DFT results

## rock salt MgS [Fm-3m, cubic]
r2SCAN+rVV10 results
volume: 17.5 Å³ per atom
experimental value: volume = 17.61 Å³/atom (diffraction)

## Ir2Se3 [R-3c]
r2SCAN results
volume: 19.1 Å³ per atom

## Nb₂CsHO₅ [Pna2₁, orthorhombic], ISPIN = 1
r2SCAN results
volume: 15.9 Å³ per atom

## CsCl-type CaPd [Pm-3m]
r2SCAN results
volume: 21.5 Å³ per atom

## FePS [P2₁/c, monoclinic]
r2SCAN results
volume: 13.0 Å³ per atom

## Sr₂O₂F₂ [C2/m, monoclinic]
r2SCAN results
volume: 15.1 Å³ per atom

## Ru₂Ba₂Ge [Immm, orthorhombic]
PBEsol results
volume: 24.0 Å³ per atom

## Cd₂SrO₃ [P-3m1, trigonal]
HSE06 results
volume: 14.2 Å³ per atom

## Ti₃O₅ [Immm, orthorhombic]
r2SCAN+rVV10 results
volume: 10.6 Å³ per atom
experimental value: Ti3O5 (Cmcm): volume = 10.77 Å³/atom (diffraction)

## Cs2AgI [Fm-3m]
r2SCAN+rVV10 results
volume: 44.6 Å³ per atom

## Sr₂Se [P4/nmm, tetragonal]
PBE results
volume: 40.0 Å³ per atom

## Nb₂BeO₄ [Pm, monoclinic]
r2SCAN results
volume: 10.6 Å³ per atom

## NiNa₂P [P6₃/mmc, hexagonal]
r2SCAN results
volume: 23.8 Å³ per atom

## RuLaBN [P4/nmm, tetragonal]
r2SCAN results
volume: 14.1 Å³ per atom

## LuSb₂O₄Cl [R-3m, rhombohedral]
r2SCAN results
volume: 16.0 Å³ per atom

## 2H-TaS₂
optB86b-vdW results
volume: 19.1 Å³ per atom
experimental value: volume = 19.18 Å³/atom (diffraction)

## FeSbF₆ [R-3, rhombohedral]
r2SCAN+U results
volume: 15.0 Å³ per atom

## Tl-1201 (CuSr₂TlO₅) [P4/mmm, tetragonal]
r2SCAN+rVV10 results
volume: 13.4 Å³ per atom

## Cd₅Ca₂Si [P4/mmm, tetragonal]
PBEsol results
volume: 22.4 Å³ per atom

## AlNb₆Te [F4₁32, cubic]
r2SCAN results
volume: 17.9 Å³ per atom

## Ni2MnO4 [Cmmm]
HSE06 results
volume: 10.1 Å³ per atom

## Al₅Mn₂Th [Immm, orthorhombic]
r2SCAN results
volume: 17.9 Å³ per atom

## Cd₂B₂O₅ [P-1, triclinic]
r2SCAN+rVV10 results
volume: 11.6 Å³ per atom
experimental value: volume = 11.68 Å³/atom (293 K, diffraction)

## ordered Hf₀.₅Zr₀.₅O₂ [P-4m2, tetragonal]
PBEsol results
volume: 11.0 Å³ per atom